Calculated properties

compound; space group; case; theory; remark; result; experiment
TaNbBiO7F; Amm2; -; DFT (r2SCAN); -; "ρ 7.285 g/cm3; mean nearest-neighbour (NN) spacing 2.013 angstrom; length of lattice vector a 3.889 angstrom; b-axis length 6.468 angstrom; unit-cell parameter c 11.13 angstrom; mean distance d_avg of the 6 nearest atoms from the Bi site 2.059 angstrom"; -
Ta₃WSe₆; R3, No. 146; -; DFT (r2SCAN); doubtful: it includes the strain energy of another functional's geometry; heat of formation -0.51 eV per atom; -
WCoNi₂Al₄; P4/mmm, No. 123; -; PBEsol+DMFT; -; "maximum dynamically screened moment of a d shell in the paramagnetic state 0.516 μ_B; instantaneous d-shell moment (maximum over sites) 1.493 μ_B; quasiparticle mass renormalization 1.443"; -
Sc₂W; I4/mmm, No. 139; -; DFT-PBEsol; -; cell volume per atom 20.4 Å3/atom; -
Cu4Cd2HfSnS8; Amm2; +1.6% uniaxial strain along [100]; hybrid DFT (HSE06); -; calculated band gap 1.65 eV; -
Pd2Ni3B2; C2/m; -; DFT (r2SCAN); -; cell volume per atom 10.3 Å3/atom; -
CH₄N₂Se; P4/nmm, No. 129; 1 GPa; SOGGA11; -; average electron effective mass 1.05 m₀; -
4H-Ag; P6₃/mmc, No. 194; -; MEAM (force field); -; cell volume per atom 16.9 Å3/atom; volume 18.04 Å³/atom (diffraction)
KIrO2; P-3m1; -; GAM; -; calculated band gap 1.63 eV; -
SiP2O7; P63/m; -; hybrid DFT (HSE06); -; calculated band gap 8.26 eV; -
Ba₄Pd₂Au; R3̄m, No. 166; -; PET-OMAD-S (machine-learned potential); -; heat of formation -0.44 eV per atom; -
Ba2Ca2Ag4BiSb3; Cm; -; PET-MAD-S 1.6 (machine-learned potential); -; bulk modulus B 43 GPa; -
Mg₂HgZnS₄; Cm, No. 8; -1.5% (010) biaxial strain; hybrid DFT (HSE06); -; calculated band gap 2.54 eV; -
Mo4Ru6CoNi; Cm; +0.75% uniaxial strain along [001]; hybrid DFT (HSE06); -; calculated band gap 0.00 eV; -
Co₂Cu₃Au₃; P2/m, No. 10; -; EAM (force field); -; bulk modulus B 137 GPa; -
Ni₂GaS₃; Cm, No. 8; Imm2 configuration; WC; doubtful: it includes the strain energy of another functional's geometry; E − E(Cc ordering) 5.535 meV/atom; -
Cr₃CoAl₄; P4/mmm, No. 123; -; PBEsol+DMFT; -; "maximum dynamically screened moment of a d shell in the paramagnetic state 2.782 μ_B; instantaneous d-shell moment (maximum over sites) 3.200 μ_B"; -
KCuMnCl₆; P312, No. 149; -; MACE-MPA-0 (machine-learned potential); -; heat of formation -1.16 eV per atom; -
scheelite-type CaMoO₄; I4₁/a, No. 88; under +4.5% shear between [110] and [001]; WC; -; average electron effective mass 2.82 m₀; -
PbGe₄Se₅; Immm, No. 71; -; hybrid DFT (HSE06); -; calculated band gap 0.25 eV; -
C₂₃H₆F₁₀O₂S₂; P1̄, No. 2; 2 GPa; rVV10; -; "distance from fluorine to the furthest atom in its first coordination sphere 1.357 angstrom; ΔV/V0 -9.164 %"; -
NpCuAsO; P4/nmm, No. 129; -; MACE-MPA-0 (machine-learned potential); -; "G_VRH 45.26 GPa; VRH-averaged elastic modulus E 117.3 GPa; C11 177.4 GPa; C12 49.61 GPa; C13 76.60 GPa; C33 112.4 GPa"; -
CoPtNiGa; P4/nmm; -; mBEEF; doubtful: it includes the strain energy of another functional's geometry; heat of formation -0.31 eV per atom; -
Cd₂InVAs₄; I4̄, No. 82; +1.5% (001) biaxial strain; TM; -; electronic density of states near the Fermi level (within about 0.2 eV) 0.117 states/eV per atom; -
ordered SrIn₀.₇₅Al₀.₂₅; Pmm2, No. 25; under +1.2% shear between [100] and [001]; DFT (LDA); -; "electronic density of states near the Fermi level (within about 0.2 eV) 0.539 states/eV per atom; E(ε) − E(0) 0.134 meV/atom; τ 0.101 GPa"; -
ordered In₀.₅Ga₀.₅As; Pmm2, No. 25; -; DFT-PBEsol; doubtful; average vF 10.54 10⁵ m/s; -
Hf₃Ti₃CoSb₂; P6̄2m, No. 189; -; SG4; without LO-TO splitting; highest optical phonon frequency at Γ 242 cm⁻¹; -
Co₄PtAl₃; P4mm, No. 99; -; DFT (r2SCAN); -; heat of formation -0.34 eV per atom; -
Fe₃GaN; Cmcm, No. 63; +1% (001) biaxial strain; hybrid DFT (HSE06); doubtful; "E(ε) − E(0) 0.411 meV/atom; average of the two in-plane principal stresses (tension taken as positive) 0.856 GPa"; -
MgAuSb; P6₃/mmc, No. 194; -; PET-OMat-S (machine-learned potential); -; heat of formation -0.14 eV per atom; -
CrSnO₂; P6₃/mmc, No. 194; up-up-down-down antiferromagnetic order; DFT (LDA); -; total magnetic moment per atom 0.00 μB per atom; -
Ca3ScPt4; P4/mmm; -; hybrid DFT (HSE06); -; cell volume per atom 20.3 Å3/atom; -